{"formula": "CdSnO3", "sg": "R3c", "xc": "HSEsol", "calculated widest gap near the Fermi level [eV]": 2.400, "calculated gap between filled and empty levels [eV]": 2.400, "experiment": "CdSnO3 (Pnma): band gap 3.0 eV (powder)"}
{"formula": "ordered Ta0.75Nb1.25N3", "sg": "Pm, #6", "xc": "PET-OMAD-S (machine-learned potential)", "volume [Å³ per atom]": 9.8}
{"formula": "Au3Ag12Cu", "sg": "P4/mmm, #123", "xc": "PBEsol+D3(BJ)", "remark": "doubtful", "density of states within about 0.4 eV of the Fermi level [states/eV per atom]": 0.294}
{"formula": "La2Pt3SnSi4", "sg": "C222, #21", "case": "substitutional Pb impurity at the Si site (site 2 of 3), 1 out of 12", "xc": "AM05", "density of states within about 0.4 eV of the Fermi level [states/eV per atom]": 0.336}
{"formula": "MgGe2O5", "sg": "Pbam, #55", "xc": "DFT (PBEsol)", "calculated band gap [eV]": 2.81}
{"formula": "HfNi2Si2", "sg": "I4/mmm, #139", "case": "substitutional Pb impurity at the Ni site, with 25% lead", "xc": "r2SCAN meta-GGA", "lattice constant a [Å]": 3.785, "lattice constant c [Å]": 10.46, "mean distance from the doped site to its 4 nearest neighbours [Å]": 2.614, "change in volume per atom [%]": 12.29}
{"formula": "NiTeS", "case": "neutral S-site vacancy in a sheet, 36-atom simulation cell", "xc": "DFT (PBEsol)", "remark": "doubtful", "work function [eV]": 4.42}
{"formula": "Sc5PS4", "sg": "Immm", "case": "(001) surface, 9.1 Å film", "xc": "DFT (PBEsol)", "work function [eV]": 3.11}
{"formula": "PdPtGe", "sg": "P31m, #157", "case": "neutral Pt on the Ge site (next to 3 Pd and 6 Pt), 27-atom simulation cell", "xc": "r2SCAN meta-GGA", "mean outward shift of the defect site's first shell of neighbours [Å]": 0.093, "largest shift of a host atom [Å]": 0.162}
{"formula": "Ca3MgIn4", "sg": "P4/mmm", "case": "(110) surface, 7.9 Å film", "xc": "HSEsol", "calculated band gap [eV]": 0.00}
{"formula": "Y2C electride", "sg": "R-3m, #166", "case": "(11-20) surface plane, 5.3 Å thick", "xc": "r2SCAN meta-GGA", "work function [eV]": 2.97, "experiment": "Y2C (R-3m): work function 2.9 eV (polycrystal, photoelectron spectroscopy)"}
{"formula": "BaLa2Te4", "sg": "Cmcm", "case": "As substituting for Te (next to 2 Ba and 2 La), 1 in 16", "xc": "r²SCAN+D3(BJ)-ATM", "net spin moment of the cell [μB]": 1, "largest spin moment on one atom [μB]": 0.570}